When ordered Cu2HgSi0.5Ge0.5S4 (Pm) (+0.5% uniaxial deformation along [100]) is calculated with r²SCAN, the softest optical mode frequency at q = 0 (negative if unstable) is 33.16 cm⁻¹.
When rock-salt strontium selenide (Fm-3m) (-2.4% equibiaxial strain in (001)) is calculated with PBEsol, the volume per atom is 28.5 Å^3/atom. Experimentally, unstrained SrSe (Fm-3m) has a volume of 30.23 Å³/atom (diffraction).
We ran HSE06 on GePb3C3Sn (Amm2) and found that its calculated bandgap is 0.00 eV.
We ran r2SCAN+D3(BJ) on Zr3SSe5 (P3m1) (in the Sn3SSe5 lattice) and found that its average nearest-neighbor distance ⟨d_NN⟩ is 2.669 Å and its Zr-site bond length averaged over the 6 nearest neighbours is 2.677 Å.
We ran r²SCAN on Au2CrO2 (P-3m1) (-1% equibiaxial strain in (0001)) and found that its length of lattice vector a is 2.897 Å, its c is 8.879 Å, its mass density is 12.30 g/cm^3, its average nearest-neighbor distance ⟨d_NN⟩ is 2.080 Å, its minimum distance from O to its nearest neighbors is 1.951 Å and its distance from O to its farthest first-shell neighbor is 1.951 Å.
We ran PBEsol on rock-salt hafnium carbide (Fm-3m) and found that its intrinsic resistivity at 300 K is 13.6 μΩ·cm. As measured, it has a resistivity of 45 μΩ cm (rock salt).
When La3Y3Bi3Te2Se (Cm) (at a pressure of 4 GPa) is calculated with r²SCAN, the distance from Te to its farthest first-shell neighbor is 3.198 Å and the volume strain ε_V is -5.779 %.
When L12 NiPt3 (Pm-3m) is calculated with r²SCAN, the softest optical mode frequency at q = 0 (negative if unstable) is 119.3 cm⁻¹.
We ran PBEsol+DMFT on MnVCo6Ga4 (C2/m) and found that its largest long-lived d-shell local moment in the paramagnetic state is 3.294 Bohr magnetons and its maximum equal-time d-shell moment is 3.501 Bohr magnetons.
We ran TASK on ordered Ga0.2Al0.8As0.8Sb0.2 (Imm2) and found that its calculated bandgap is 2.02 eV.
When TiWVC3 (P3m1) (-1% equibiaxial strain in (10-10)) is calculated with r²SCAN, the c is 7.352 Å, the mass density is 9.134 g/cm^3, the average nearest-neighbor distance ⟨d_NN⟩ is 2.115 Å, the minimum distance from W to its nearest neighbors is 2.147 Å, the distance from W to its farthest first-shell neighbor is 2.163 Å and the out-of-plane strain normal to (10-10) is 0.616 %.
When Cs2CN2 (C2/m) is calculated with HSE06, the calculated smallest direct gap is 4.016 eV.